Computed values

crystal; space group; system; method; remark; result; experiment
monoclinic Cd1 Ge1 H2 O4; Pm; under biaxial strain of -2% in the (001) plane; PBE+D3(BJ); -; electron effective mass 0.27 m₀; -
monoclinic Cr3 O12 W1; Pm; -; r2SCAN+rVV10; -; V/N 12 A^3/atom; -
CoNiAl; Cm; -2% biaxial strain in the (001) plane; LDA; -; "mean density of states in a window of roughly ±0.2 eV centred on E_F 1.063 states/eV per atom; spin polarization P close to the Fermi level -9.67 %; largest atomic spin magnetic moment 0.284 μB"; -
1T-tin diselenide; -; -; PET-MAD-S 1.6+D3(BJ) (machine-learned potential); -; "shear modulus (VRH average) 19.33 GPa; VRH Young's modulus 49.44 GPa; elastic stiffness constant C11 106.7 GPa; elastic stiffness constant C12 39.51 GPa; elastic stiffness constant C13 14.58 GPa; elastic stiffness constant C33 37.94 GPa"; -
trigonal ordered CdS₀.₅Se₀.₂₅Te₀.₂₅; P3m1; +2.4% [0001]/[11̄00] shear strain; PBEsol; -; calculated electronic band gap 0.0 eV; -
orthorhombic Mo2 Re1 S8 V1; Pmm2; under biaxial strain of +2% in the (010) plane; LDA; -; V/N 17 A^3/atom; -
cubic MgCl₂ (magnesium chloride); Fm3̄m; -; PET-MAD-S 1.6+D3(BJ) (machine-learned potential); -; V/N 21 A^3/atom; MgCl2 (P-3m1): volume 22.68 Å³/atom (diffraction)
orthorhombic Fe1 Mo1; Cmme; ε_[100] = -1%, uniaxial; PBEsol; -; "mean density of states in a window of roughly ±0.2 eV centred on E_F 0.761 states/eV per atom; spin polarization P close to the Fermi level 3.96 %; largest atomic spin magnetic moment 2.220 μB; strain-induced change in total energy 1.030 meV per atom; uniaxial normal stress (compression negative) -2.326 GPa"; -
monoclinic C7 Ge5; Cm; under biaxial strain of -2.25% in the (010) plane, other dimensions fixed; GFN1-xTB (tight binding); -; mean density of states in a window of roughly ±0.4 eV centred on E_F 0.147 states/eV per atom; -
Ga5AlN6; Cm; -1.2% biaxial strain in the (001) plane; PBEsol; -; "longest Al–X distance (X = first-shell neighbor) 1.895 Å; out-of-plane strain ε_⊥ for the (001) orientation 0.907 %"; -
hexagonal Li1 Sn1 Sr1; P6₃/mmc; under biaxial strain of +1.5% in the (0001) plane; TPSS; -; "strain-induced change in total energy 3.091 meV per atom; average in-plane stress (tensile positive) 1.165 GPa"; -
trigonal Re1 S3 Se1 W1; P3m1; -; revPBE; -; "mean density of states in a window of roughly ±0.4 eV centred on E_F 0.459 states/eV per atom; largest atomic spin magnetic moment 0.010 μB"; -
3C-gallium phosphide; -; -; PBE+D3(BJ); -; compression modulus 83 GPa; bulk modulus 88 GPa (293 K)
orthorhombic ordered SrHf₀.₅Ti₀.₅O₃; Amm2; -; WC; doubtful; electron effective mass 1.64 m₀; -
rhombohedral C1 Hf1 Si1 W1; R3m; under biaxial strain of -2% in the (0001) plane; PBEsol; -; out-of-plane strain ε_⊥ for the (0001) orientation 2.543 %; -
cubic Ag1 Al1 Cu2; Fm3̄m; -; PBE; -; "mean density of states in a window of roughly ±0.2 eV centred on E_F 0.272 states/eV per atom; ⟨v_F⟩ 12.38 10⁵ m/s"; -
trigonal Bi2 Ge1 Sb2 Te7; P3̄m1; ε_[112̄0] = +3%, uniaxial; HSE06@PBE; doubtful: the step to a band edge, which was taken from another method's bands, may not hold here; calculated direct band gap 0.277 eV; -
tetragonal Co1 Mn2 Ni1; P4/mmm; +1.2% [100]/[001] shear strain; PBEsol; -; calculated electronic band gap 0.0 eV; -
tetragonal ordered BaHg₀.₅Zn₀.₅O₂; P4/mmm; under biaxial strain of -2% in the (001) plane; PBE; -; lowest ω_opt(Γ) (< 0 if imaginary) 54.29 cm^-1; -
Hg2ZnSTe2; P3m1; -; PET-OMat-S (machine-learned potential); -; compression modulus 39 GPa; -
hexagonal SiO₂ (silica); P6₂22; under biaxial strain of -1.2% in the (0001) plane; HSE06@PBE; -; calculated direct band gap 7.606 eV; unstrained SiO2 (P42/mnm): optical gap 8.75 eV (single crystal, 290 K, optical absorption threshold)
NbS₂ (niobium disulfide); -; freestanding sheet; r²SCAN; -; WF 6.2 eV; -
rhombohedral C1 N3 Ti4; R3̄m; under biaxial strain of -4.5% in the (0001) plane; r²SCAN; -; calculated electronic band gap 0.0 eV; -
orthorhombic ordered Sn₀.₅Si₀.₅O₂; Cmmm; under biaxial strain of +2% in the (001) plane; PBEsol; without LO-TO splitting; highest phonon wavenumber at q = 0 (without LO–TO splitting) 787 cm^-1; -